Na3Sc2O4F in R-3m; r²SCAN; calculated smallest valence-to-conduction band separation at the same k-point 5.32 eV
RbAu(IO3)4 in C2; HSE06; calculated smallest valence-to-conduction band separation at the same k-point 3.75 eV; vs expt.: band gap 2.5 eV
AcTh3N5 in No. 160; HSE06; calculated smallest valence-to-conduction band separation at the same k-point 2.26 eV
CuNbCl6 in No. 8; HSE06; calculated smallest valence-to-conduction band separation at the same k-point 2.43 eV
CsPb2AlTe4 in No. 121; HSE06; calculated smallest valence-to-conduction band separation at the same k-point 1.28 eV
Be3Te2I2 in P-4m2; HSE06; calculated smallest valence-to-conduction band separation at the same k-point 2.94 eV
TlGaSe2 in No. 119; HSE06+D3; calculated smallest valence-to-conduction band separation at the same k-point 1.82 eV; density 7.17 g/cm³; ΔE vs. competing phases 50 meV/atom; vs expt.: TlGaSe2 (C2/c): density 6.4 g/cm³
Li2Be3S4 in No. 115; HSE06; calculated smallest valence-to-conduction band separation at the same k-point 3.88 eV
BaTiSi3O9 in No. 188; r²SCAN; calculated smallest valence-to-conduction band separation at the same k-point 3.71 eV
wolframite-type ScTaO4 in No. 13; HSE06; calculated smallest valence-to-conduction band separation at the same k-point 5.81 eV
Li2ZrI6 in R-3; HSE06; calculated smallest valence-to-conduction band separation at the same k-point 2.64 eV
SrAu2O2 in No. 141; HSE06; calculated smallest valence-to-conduction band separation at the same k-point 2.22 eV
Na2TeBr6 in No. 148; HSE06; calculated smallest valence-to-conduction band separation at the same k-point 3.31 eV
Zn3SbI3 in No. 160; HSE06; calculated smallest valence-to-conduction band separation at the same k-point 2.08 eV
Bi2ZnTiO6 in No. 107; HSE06; calculated smallest valence-to-conduction band separation at the same k-point 3.82 eV
Cs2SnCl4 in No. 41; HSE06; calculated smallest valence-to-conduction band separation at the same k-point 3.54 eV
BAs in No. 160; HSE06; calculated smallest valence-to-conduction band separation at the same k-point 3.30 eV; vs expt.: BAs (F-43m): smallest direct gap 4.12 eV (298 K, ellipsometry)
chalcopyrite CuGaSe2 in No. 122; HSE06+D3; calculated smallest valence-to-conduction band separation at the same k-point 1.55 eV; density 5.71 g/cm³; ΔE vs. competing phases -73 meV/atom; vs expt.: band gap 1.68 eV (chalcopyrite), density 5.56 g/cm³ (chalcopyrite)
YScO2Te in I4mm; HSE06; calculated smallest valence-to-conduction band separation at the same k-point 2.70 eV; density 5.53 g/cm³; ΔE vs. competing phases 58 meV/atom
Hf6CBr12 in No. 148; HSE06; calculated smallest valence-to-conduction band separation at the same k-point 0.97 eV
SrAgAs in P63/mmc; HSE06; calculated smallest valence-to-conduction band separation at the same k-point 0.43 eV
half-Heusler VRuSb in F-43m; HSE06; calculated smallest valence-to-conduction band separation at the same k-point 1.79 eV
PoO2 in No. 225; HSE06; calculated smallest valence-to-conduction band separation at the same k-point 4.25 eV
Ga2SbP in No. 122; HSE06; calculated smallest valence-to-conduction band separation at the same k-point 1.71 eV